Calculated properties

With optB88-vdW, we obtain for CdHgSe2 [P3m1] (remark: without LO-TO splitting) a maximum zone-center phonon frequency (no LO-TO splitting) of 172 cm^-1.
Calculations on As3Ga4N [I-42m, #121] with GGA-PBE yield a volumetric mass density of 5.352 g/cm3, a mean nearest-neighbour distance of 2.201 Å, a length of lattice vector a of 5.466 Å, a c of 10.75 Å and a mean N-site bond distance (CN = 4) of 2.033 Å.
Calculations on Hf2NbS8Zr [P-42m, #111] (pressurized to 5 GPa) with GGA-PBE (remark: doubtful) yield a density of electronic states g(E) within roughly 0.4 eV on either side of the Fermi level of 0.355 states/eV per atom.
When NaCrSe2 (R-3m) is measured, the saturation moment per atom is 0.75 μB (single crystal, in a saturating field, 2 K, SQUID magnetometry). With GGA-PBE, we obtain for NaCrSe2 [C2/m] (remark: not the ground state) a net magnetization of 0.00 μB per atom.
With PW91, we obtain for monoclinic caustic soda (+2.25% biaxial strain parallel to (010), zero out-of-plane strain) a CBM effective mass of 0.49 m₀.
Calculations on AgGaSeTe [P4mm] with MACE-MPA-0 (machine-learned potential) yield a volume per atom of 22.8 Å³/atom.
Calculations on SnCdO2 [Cm] with PBE+D3(BJ) yield a volume per atom of 18.8 Å³/atom.
With r²SCAN, we obtain for Cl3Ge2Hg2N3 [R3, #146] a heat of formation of 0.01 eV/atom.
Calculations on Zn2GaAl3O8 [Cm] (-0.75% biaxial strain in the (001) plane) with GGA-PBE yield an E_strained − E_unstrained of 0.959 meV atom⁻¹ and a mean in-plane stress σ∥ (positive = tensile) of -1.791 GPa.
Calculations on GeSi4Sn [P3m1, #156] (-0.75% [1-100] uniaxial strain) with DFT-LDA yield a minimum optical phonon frequency ω_min at the Γ point (imaginary modes negative) of 62.25 cm^-1.
When unstrained NaNO3 (R-3c) is measured, the static permittivity is 5.2 (293 K). With GGA-PBEsol, we obtain for nitratine (nitrate of soda) [R-3c, #167] (+0.75% (0001) biaxial strain) a static k value of 5.5.
With GGA-PBEsol, we obtain for β-AuTi3 [Pm-3n, #223] (-2% (001) biaxial strain) a density of electronic states g(E) within roughly 0.2 eV on either side of the Fermi level of 0.917 states/eV per atom, an E_strained − E_unstrained of 14.10 meV atom⁻¹ and a mean in-plane stress σ∥ (positive = tensile) of -6.897 GPa.
With WC, we obtain for C2MoSi [P3m1, #156] (remark: doubtful: it includes the strain energy of another functional's geometry) a heat of formation of 0.27 eV/atom.
Calculations on AgF2Li [Pmn21, #31] with PBE+D3(BJ) yield a direction-averaged optical dielectric constant of 2.979 and a zero-frequency electronic refractive index (directional average) of 1.726.
Calculations on Cl6CsMg2Rb [P-6m2, #187] (-3% (0001) biaxial strain) with MACE-MPA-0 (machine-learned potential) yield an E_strained − E_unstrained of 5.869 meV atom⁻¹ and a mean in-plane stress σ∥ (positive = tensile) of -1.220 GPa.
When RbCl (NaCl structure, Fm-3m) at ambient pressure is measured, the band gap is 8.35 eV. With GW (G0W0@PBE), we obtain for B1 rubidium chloride (pressurized to 1.5 GPa) a calculated lowest direct bandgap of 8.027 eV.
Calculations on Ba2GaO6Ta [P4/mmm, #123] with MACE-MPA-0 (machine-learned potential) yield a C44 of 94.33 GPa.
With HSE06@PBE, we obtain for C2N2S2Sr [C2/c, #15] a calculated band gap of 4.91 eV.
With optB88-vdW, we obtain for Mo2Se8TaW [P3m1, #156] (-2% (0001) biaxial strain) a density of electronic states g(E) within roughly 0.4 eV on either side of the Fermi level of 0.218 states/eV per atom.
Calculations on VBr2 [P-3m1] with DFT-LDA (remark: not the ground state) yield a net magnetization of 1.00 μB per atom.
Calculations on CHfN2Ti2 [I4mm, #107] (+1.2% (001) biaxial strain) with GGA-PBEsol yield a length of lattice vector a of 3.105 Å, a c of 13.07 Å, a volumetric mass density of 8.277 g/cm3, a mean nearest-neighbour distance of 2.105 Å, a d_min(Hf–first shell) of 2.196 Å and a longest Hf–neighbour distance in the first coordination sphere of 2.224 Å.
With SevenNet-l3i5+D3(BJ) (machine-learned potential), we obtain for As3Ga4Sb [Cm, #8] a heat of formation of -0.23 eV/atom.
Calculations on B2Ga3N5 [I-4m2, #119] with GGA-PBEsol yield a hole conductivity effective mass (directional harmonic mean) of 0.515 m₀.
In experiments on Ag (Fm-3m), the volume is 17.05 Å³/atom (293 K, diffraction). With GGA-PBE, we obtain for face-centered cubic metallic silver a volume per atom of 17.8 Å³/atom.